First-principles data

trigonal Sb6SeTe2 (P-3m1, #164); r2SCAN+rVV10 (remark: metallic, and in good metals electrons carry most of the heat); Debye mean of the sound speeds: 1.71 km/s; highest sound speed in any direction: 3.46 km/s; lowest sound speed in any direction: 1.24 km/s; acoustic impedance of a polycrystal: 16.6 MRayl; least lattice thermal conductivity at 300 K by Cahill's model: 0.32 W/(m K)
hexagonal KNbSe2 (P6_3/mmc, #194); r2SCAN+rVV10; Debye mean of the sound speeds: 3.14 km/s; highest sound speed in any direction: 5.12 km/s; lowest sound speed in any direction: 2.72 km/s; acoustic impedance of a polycrystal: 25.7 MRayl; least lattice thermal conductivity at 300 K by Cahill's model: 0.68 W/(m K)
orthorhombic tetraindium triselenide (Pnnm, #58); DFT (r2SCAN); Debye mean of the sound speeds: 1.85 km/s; highest sound speed in any direction: 3.35 km/s; lowest sound speed in any direction: 1.24 km/s; acoustic impedance of a polycrystal: 16.9 MRayl; least lattice thermal conductivity at 300 K by Cahill's model: 0.37 W/(m K) [experimental value: mean speed of sound = 2.01 km/s (ultrasonic pulse-echo)]
rhombohedral Li2O9Ta2Te (R3c, #161); DFT (r2SCAN); Debye mean of the sound speeds: 4.36 km/s; highest sound speed in any direction: 7.18 km/s; lowest sound speed in any direction: 3.53 km/s; acoustic impedance of a polycrystal: 49.1 MRayl; least lattice thermal conductivity at 300 K by Cahill's model: 1.37 W/(m K)
monoclinic phosphoric anhydride (C2/c, #15); DFT (r2SCAN); Debye mean of the sound speeds: 5.87 km/s; highest sound speed in any direction: 11.69 km/s; lowest sound speed in any direction: 4.16 km/s; acoustic impedance of a polycrystal: 33.8 MRayl; least lattice thermal conductivity at 300 K by Cahill's model: 1.66 W/(m K)
AgBiS2 (C2/c); DFT (r2SCAN); Debye mean of the sound speeds: 1.53 km/s; highest sound speed in any direction: 3.34 km/s; lowest sound speed in any direction: 1.14 km/s; acoustic impedance of a polycrystal: 17.6 MRayl; least lattice thermal conductivity at 300 K by Cahill's model: 0.36 W/(m K)
orthorhombic HfO4Sn (Cmmm, #65); DFT (r2SCAN); Debye mean of the sound speeds: 3.89 km/s; highest sound speed in any direction: 7.54 km/s; lowest sound speed in any direction: 2.25 km/s; acoustic impedance of a polycrystal: 53.6 MRayl; least lattice thermal conductivity at 300 K by Cahill's model: 1.18 W/(m K)
orthorhombic AgBa8P5 (P222_1, #17); r2SCAN+rVV10; Debye mean of the sound speeds: 2.20 km/s; highest sound speed in any direction: 3.85 km/s; lowest sound speed in any direction: 1.66 km/s; acoustic impedance of a polycrystal: 17.0 MRayl; least lattice thermal conductivity at 300 K by Cahill's model: 0.39 W/(m K)
zinc-blende aluminium nitride; DFT (r2SCAN); Debye mean of the sound speeds: 6.92 km/s; highest sound speed in any direction: 12.03 km/s; lowest sound speed in any direction: 4.73 km/s; acoustic impedance of a polycrystal: 35.5 MRayl; least lattice thermal conductivity at 300 K by Cahill's model: 1.66 W/(m K) [experimental value: AlN (P63mc): mean speed of sound = 7.092 km/s (single crystal, average of measured single-crystal elastic constants)]
monoclinic Al6CsGe2RbSb4 (Pm, #6); DFT (r2SCAN); Debye mean of the sound speeds: 2.45 km/s; highest sound speed in any direction: 4.58 km/s; lowest sound speed in any direction: 1.88 km/s; acoustic impedance of a polycrystal: 16.8 MRayl; least lattice thermal conductivity at 300 K by Cahill's model: 0.47 W/(m K)
rhombohedral BiO3Tl (R3c, #161); DFT (r2SCAN); Debye mean of the sound speeds: 1.25 km/s; highest sound speed in any direction: 3.85 km/s; lowest sound speed in any direction: 0.58 km/s; acoustic impedance of a polycrystal: 30.2 MRayl; least lattice thermal conductivity at 300 K by Cahill's model: 0.48 W/(m K)
rock-salt magnesium monoxide; DFT (r2SCAN); Debye mean of the sound speeds: 6.73 km/s; highest sound speed in any direction: 10.22 km/s; lowest sound speed in any direction: 5.49 km/s; acoustic impedance of a polycrystal: 35.4 MRayl; least lattice thermal conductivity at 300 K by Cahill's model: 1.73 W/(m K)
CsTiNbO5 (Pnma); r2SCAN+D3; Debye mean of the sound speeds: 3.13 km/s; highest sound speed in any direction: 6.59 km/s; lowest sound speed in any direction: 2.37 km/s; acoustic impedance of a polycrystal: 25.2 MRayl; least lattice thermal conductivity at 300 K by Cahill's model: 0.89 W/(m K)
monoclinic O6Pt2Ti (C2/m, #12); DFT (r2SCAN); Debye mean of the sound speeds: 2.76 km/s; highest sound speed in any direction: 7.30 km/s; lowest sound speed in any direction: 1.07 km/s; acoustic impedance of a polycrystal: 47.9 MRayl; least lattice thermal conductivity at 300 K by Cahill's model: 1.03 W/(m K)
rhombohedral AsGaGe2Si4 (R3m, #160); DFT (r2SCAN); Debye mean of the sound speeds: 4.33 km/s; highest sound speed in any direction: 6.89 km/s; lowest sound speed in any direction: 3.41 km/s; acoustic impedance of a polycrystal: 25.3 MRayl; least lattice thermal conductivity at 300 K by Cahill's model: 0.91 W/(m K)
LaRh3O6 (C2/m); DFT (r2SCAN); Debye mean of the sound speeds: 3.31 km/s; highest sound speed in any direction: 6.59 km/s; lowest sound speed in any direction: 2.28 km/s; acoustic impedance of a polycrystal: 38.8 MRayl; least lattice thermal conductivity at 300 K by Cahill's model: 1.01 W/(m K)
trigonal BiKNi2Sb2Zr2 (P3m1, #156); DFT (r2SCAN); Debye mean of the sound speeds: 2.44 km/s; highest sound speed in any direction: 4.45 km/s; lowest sound speed in any direction: 1.88 km/s; acoustic impedance of a polycrystal: 25.8 MRayl; least lattice thermal conductivity at 300 K by Cahill's model: 0.52 W/(m K)
rhombohedral B2GeMnO6 (R-3, #148); r2SCAN+U; Debye mean of the sound speeds: 4.77 km/s; highest sound speed in any direction: 9.39 km/s; lowest sound speed in any direction: 3.46 km/s; acoustic impedance of a polycrystal: 35.4 MRayl; least lattice thermal conductivity at 300 K by Cahill's model: 1.55 W/(m K)